Calculated properties

Ca3Ta2O8 [R-3m]
functional: r2SCAN
remark: without LO-TO splitting
top zone-centre optical mode: 923 1/cm

BaCuZnIn [R3m]
functional: PET-OMAD-S (machine-learned potential)
lowest Γ-point phonon frequency excluding acoustic modes (imaginary reported as negative): 57.97 1/cm

Ca$_2$TeF$_2$ [I4/mmm]
functional: HSE06
computed direct band gap: 3.387 eV

TaRu$_2$RhAl$_2$ [P4mm]
functional: revTPSS
density of states within about 0.2 eV of the Fermi energy: 0.485 states/eV per atom

alpha-Bi$_2$SeO$_5$, +0.8% uniaxial strain parallel to [001]
functional: r²SCAN+D3(BJ)
lowest Γ-point phonon frequency excluding acoustic modes (imaginary reported as negative): 11.66 1/cm

Ba2FeH6 [Fm-3m]
functional: PBEsol
E$_{form}$: -0.54 eV/atom

MgAl2S4 [R-3m]
functional: r²SCAN+D3(BJ)
computed direct band gap: 2.808 eV
experiment: MgAl2S4 (Pnma): optical gap 4.33 eV (at 13 K, by optical absorption, on a single crystal)

wurtzite-stannite Cu$_2$CdSiS$_4$, at a pressure of 7.5 GPa
functional: r2SCAN
remark: without LO-TO splitting
top zone-centre optical mode: 565 1/cm

Mg$_2$ZnCdSe$_4$ [Cm], (010) biaxial strain, ε = +2%
functional: PBEsol
strain energy per atom: 5.451 meV atom⁻¹
mean in-plane stress σ$_∥$ (positive = tensile): 1.703 GPa

RbKTl$_2$Cu$_4$Te$_4$ [C2/m]
functional: HISS
computed direct band gap: 1.526 eV
harmonic mean of the directional hole effective masses: 0.412 m_e

Ti$_4$Ni$_3$Cu [Pmmm]
functional: PBEsol
density of states within about 0.2 eV of the Fermi energy: 1.333 states/eV per atom

TiNbPt6 [P4/mmm]
functional: WC
mean atomic volume: 15.2 Å3/atom

Cd4Hg3S6Se [R3m], at 2 GPa
functional: r2SCAN
mean atomic volume: 25.3 Å3/atom

CsGaTe$_2$ [P$\bar{1}$]
functional: PET-OMAD-S (machine-learned potential)
remark: doubtful; without LO-TO splitting
top zone-centre optical mode: 221 1/cm

CaPbHf$_2$O$_6$ [Imm2]
functional: HSE06+BSE
real part of the complex refractive index at 589 nm with excitonic effects: 2.404

PtO$_2$ (platinic oxide) [P6$_3$mc], (0001) biaxial strain, ε = -2%
functional: GW (G₀W₀@r²SCAN)
computed direct band gap: 3.395 eV